{"compound": "Ni₂Pt", "space_group": "I4/mmm, tetragonal", "method": "PET-OMat-S (machine-learned potential)", "volume [Å³ per atom]": 12.5}
{"compound": "TiZrN₂", "space_group": "Pmmn, orthorhombic", "system": "(010) surface plane, 6.6 Å film", "method": "PBEsol", "density of states N(E) averaged over approximately EF ± 0.2 eV [states/eV per atom]": 0.380}
{"compound": "InGa2AlS6", "space_group": "R3", "method": "r2SCAN", "calculated E_gap [eV]": 1.49}
{"compound": "WNiO₄", "space_group": "P2/c, monoclinic", "system": "(001) surface plane, 7.4 Å film", "method": "PBEsol", "maximum atom-resolved spin moment [μB]": 1.513}
{"compound": "LiNbO3-type MgSiO₃", "system": "neutral Mg vacancy, 40-atom cell", "measured": "undoped MgSiO3 (enstatite, Pbca): band gap 8.8 eV (300 K, normal-incidence specular reflectance)", "method": "PBEsol", "calculated largest energy gap near the Fermi level [eV]": 5.202, "calculated energy gap between occupied and unoccupied states [eV]": 0.000}
{"compound": "β-tin Si", "system": "(001) surface plane, 5.3 Å film", "measured": "bulk Si (phase not stated): band gap 1.17 eV (near 0 K)", "method": "r2SCAN", "calculated E_gap [eV]": 0.00}
{"compound": "ZnSnSe₂", "space_group": "R3m, rhombohedral", "system": "two-dimensional crystal, 1 layer", "method": "PBE+D3(BJ)", "directional harmonic mean hole mass ⟨1/mh*⟩⁻¹ [m_0]": 0.234}
{"compound": "Li₃Na₃Cl₄I₂", "space_group": "P2/m, monoclinic", "method": "PET-MAD-S 1.6+D3(BJ) (machine-learned potential)", "B0 [GPa]": 29}
{"compound": "PtIrHf₂Si₂", "space_group": "Pmc2₁, orthorhombic", "system": "neutral Si vacancy (site 2 of 2), 24-atom cell, from the pure elements", "method": "PET-MAD-S 1.6 (machine-learned potential)", "E_f [eV]": 2.59}
{"compound": "GeSb₂Se₂Te₂", "space_group": "R3m, rhombohedral", "system": "two-dimensional crystal, 2 layers", "method": "rev-vdW-DF2", "remark": "doubtful", "electron affinity (EA) [eV]": 5.73}
{"compound": "Pt₃Mg₂O₈", "space_group": "R3̄m, rhombohedral", "system": "(0001) surface plane, 9.7 Å film", "method": "PBEsol", "surface energy per unit area [J m⁻²]": 0.67}
{"compound": "AuPdZn2", "space_group": "Fm-3m", "system": "(110) surface, 8.8 Å film", "method": "LDA", "remark": "doubtful", "density of states N(E) averaged over approximately EF ± 0.2 eV [states/eV per atom]": 0.364}
{"compound": "HfSiN2O", "space_group": "Cc", "method": "LDA", "volume [Å³ per atom]": 14.8}
{"compound": "wurtzite ZnS", "space_group": "P6₃mc, hexagonal", "system": "neutral Zn vacancy, 36-atom cell, Zn-rich", "method": "PBEsol", "E_f [eV]": 4.09}
{"compound": "MnS", "space_group": "Fm3̄m, cubic", "measured": "MnS (F-43m): volume 21.95 Å³/atom (diffraction)", "method": "PET-OMat-S (machine-learned potential)", "volume [Å³ per atom]": 15.4}
{"compound": "Au", "space_group": "Fm3̄m, cubic", "system": "(111) surface plane, 4.7 Å film", "measured": "Au (Fm-3m): mean surface energy 1.4 J/m² (solid-vapor)", "method": "PBE", "remark": "doubtful: it includes the strain energy of another functional's geometry", "surface energy per unit area [J m⁻²]": 0.60}
{"compound": "In₄AsPO₁₀", "space_group": "P1, triclinic", "system": "neutral In vacancy (site 4 of 4), 32-atom cell", "method": "PBEsol", "M_tot per cell [μB]": 0.927, "maximum atom-resolved spin moment [μB]": 0.158}
{"compound": "Sn₃GeO₈", "space_group": "Cmmm, orthorhombic", "system": "In-for-Sn substitution (site 2 of 2), 1 in 6", "method": "PBEsol", "substitutional energy [eV]": 2.16}
{"compound": "ZnCuAsBr", "space_group": "R3m, rhombohedral", "system": "two-dimensional crystal, 1 layer", "method": "PBEsol", "remark": "doubtful", "E_vac − EF [eV]": 4.98}
{"compound": "MnP-type PtSi", "system": "(001) surface plane, 9.0 Å film", "method": "PBEsol", "remark": "doubtful: it includes the strain energy of another functional's geometry", "surface energy per unit area [J m⁻²]": 1.89}
{"compound": "InS", "space_group": "P6₃/mmc, hexagonal", "system": "two-dimensional crystal, 1 layer", "method": "r2SCAN+D3(BJ)", "ionization potential [eV]": 6.64}
{"compound": "CuPt-ordered Ga₂PAs", "space_group": "R3m, rhombohedral", "system": "(112̄0) surface plane, 8.0 Å film", "method": "LDA", "electron affinity (EA) [eV]": 4.14}
{"compound": "SnGe7", "space_group": "Amm2", "system": "neutral Sn vacancy, 32-atom cell", "method": "optB88-vdW", "density of states N(E) averaged over approximately EF ± 0.4 eV [states/eV per atom]": 0.185}
{"compound": "Bi3SbTe6", "system": "sheet", "method": "PBE", "ionization potential [eV]": 5.28}